Q: What does EAM (force field) give for C15 MgCu2?
A: The volume per atom is 15 Å^3/atom.
When it is measured, the volume is 14.42 Å³/atom (diffraction).

Q: What does GGA-PBEsol give for the La-Zn compound LaZn5 (P6/mmm, No. 191)?
A: The volume per atom is 17 Å^3/atom.
Experimentally, LaZn5 (P6/mmm) has a volume of 18.36 Å³/atom (296 K, diffraction).

Q: What does rigid-ion Morse (force field) give for ordered Zr0.5Ti0.5O2 (P2/c, No. 13) (-2.4% isotropic strain within the (001) plane)?
A: The volume per atom is 13 Å^3/atom.

Task: estimate the GGA-PBEsol result for platinum palladium tin silicide (PtPdSnSi) (Pmc2_1, No. 26) (-1.5% isotropic strain within the (010) plane).
Answer: volume per atom 17 Å^3/atom

Task: estimate the GGA-PBE result for diamond (carbon) (+1% isotropic strain within the (111) plane).
Answer: volume per atom 6 Å^3/atom
As measured, unstrained C (Fd-3m) has a volume of 5.67 Å³/atom (293 K, diffraction).

Q: What does MACE-MPA-0+D3(BJ) (machine-learned potential) give for double perovskite MgLa2TiO6 ([100] axis strained uniaxially by +3%)?
A: The volume per atom is 12 Å^3/atom.
Measurements on unstrained MgLa2TiO6 (P21/c) find a volume of 12.10 Å³/atom (diffraction).

Task: estimate the PBE+D3(BJ) result for TaTi3Se8 (P-3m1).
Answer: volume per atom 21 Å^3/atom

Q: What does GGA-PBEsol give for rhombohedral GeSe (R3m)?
A: The volume per atom is 22 Å^3/atom.
When GeSe (Pnma) is measured, the volume is 22.91 Å³/atom (diffraction).

Q: What does PW91 give for HfTi3Si4 (Pmn21)?
A: The volume per atom is 16 Å^3/atom.

Task: estimate the GGA-PBE result for chromium mononitride (I4/mmm, No. 139).
Answer: volume per atom 9 Å^3/atom
When CrN (Fm-3m) is measured, the volume is 8.92 Å³/atom (diffraction).

Q: What does SevenNet-l3i5 (machine-learned potential) give for cubic spinel cadmium indate?
A: The volume per atom is 14 Å^3/atom.
In experiments on it, the volume is 13.75 Å³/atom (diffraction).

Task: estimate the GGA-PBE result for NaCl-type cesium chloride (external pressure of 4 GPa).
Answer: volume per atom 37 Å^3/atom
Measurements on CsCl (Fm-3m) at ambient pressure find a volume of 43.24 Å³/atom (diffraction).

Task: estimate the LDA result for B2 CuZn.
Answer: volume per atom 12 Å^3/atom
In the lab, it shows a volume of 12.77 Å³/atom (diffraction).

Q: What does GGA-PBE give for the Fe-Ru-Co-Ni compound FeRuCo3Ni3 (P-4m2, No. 115) ([100] axis strained uniaxially by -2%)?
A: The volume per atom is 11 Å^3/atom.

Task: estimate the MACE-MPA-0 (machine-learned potential) result for zirconium silver zinc carbide (ZrAgZnC2) (I-4m2, No. 119) (external pressure of 3 GPa).
Answer: volume per atom 18 Å^3/atom

Q: What does GGA-PBE give for the Lu-Fe-Al compound LuFe4Al8 (I4/mmm, No. 139)?
A: The volume per atom is 14 Å^3/atom.
In experiments on it, the volume is 14.77 Å³/atom (diffraction).

Q: What does GGA-PBE give for rhodium platinum oxide (RhPtO4) (Pmmm, No. 47) (-1.2% isotropic strain within the (001) plane)?
A: The volume per atom is 11 Å^3/atom.

Q: What does PBE+D3(BJ) give for CdI2-type platinum(IV) oxide (+2.4% isotropic strain within the (0001) plane)?
A: The volume per atom is 12 Å^3/atom.

Task: estimate the GGA-PBE result for CdZnSn2O6 (R3).
Answer: volume per atom 13 Å^3/atom

Q: What does SevenNet-0 (machine-learned potential) give for anatase-type zirconium dioxide?
A: The volume per atom is 15 Å^3/atom.
Measurements on ZrO2 (P21/c) find a volume of 11.74 Å³/atom (diffraction).

Task: estimate the PET-OMAD-S+D3(BJ) (machine-learned potential) result for ordered Mg0.375Zn0.625O (Pm, No. 6).
Answer: volume per atom 12 Å^3/atom

Task: estimate the PET-OMat-S (machine-learned potential) result for Au5Sn (R32) (-4.5% uniaxial strain along [1-100]).
Answer: volume per atom 19 Å^3/atom
When unstrained Au5Sn (R32) is measured, the volume is 17.88 Å³/atom (diffraction).

Task: estimate the rigid-ion Morse (force field) result for magnesium metatitanate (R-3c, No. 167) (external pressure of 3 GPa).
Answer: volume per atom 10 Å^3/atom
As measured, MgTiO3 (R-3) at ambient pressure has a volume of 10.26 Å³/atom (diffraction).

Q: What does GGA-PBEsol give for scandium aluminum nitride (Sc4Al3N7) (R-3m, No. 166) (R-3m configuration, 43% heteroatomic pairs)?
A: The volume per atom is 10 Å^3/atom.